Calculated properties

Cs2RbNbOF5 [I4mm]; LDA; formation energy -3.16 eV/atom
ZrCr2B4 [Immm]; MACE-MPA-0 (machine-learned potential); formation energy -0.59 eV/atom
orthorhombic Al2Ba2O5 [Immm, #71]; GW (G0W0@PBEsol); calculated band gap 4.31 eV
Ti2MoWAg6Al6 [Fmmm], +2.4% uniaxial strain along [010], other dimensions held; PBEsol; density of states within about 0.4 eV of the Fermi level 0.710 states/eV per atom; energy relative to the unstrained cell 5.394 meV/atom; uniaxial stress, positive in tension 4.467 GPa
rhombohedral Pb6SSe6Sn [R3m, #160]; r2SCAN; calculated band gap 0.47 eV
Cs2RbTl3I6 [C2/m], -3.6% biaxial strain in the (001) plane; HSE06; calculated smallest direct gap 3.963 eV; energy relative to the unstrained cell 4.970 meV/atom; mean in-plane stress, positive in tension -0.493 GPa
Sc2Al3SiGe [P-1], P-1 order with 100% unlike pairs; SevenNet-l3i5 (machine-learned potential); formation energy -0.52 eV/atom
rhombohedral Be2Mg3Se2Te3 [R3m, #160], -2% (0001) biaxial strain; B3LYP; calculated smallest direct gap 2.639 eV
orthorhombic Nb4Ta5 [Fmmm, #69], -0.75% axial strain in the [010] direction; r2SCAN; volume 18.0 Å³/atom
tetragonal CrKLiO4 [I-4, #82]; PBEsol; volume 17.4 Å³/atom; vs lab value: CrKLiO4 (Pna21): volume 15.01 Å³/atom (diffraction)
Zr2CoNi [Amm2], -1% uniaxial strain along [001]; PBEsol; calculated band gap 0.00 eV
orthorhombic Ag5CuLa4 [Amm2, #38]; PBEsol; lowest optical phonon at the zone centre (negative if imaginary) 29.70 cm⁻¹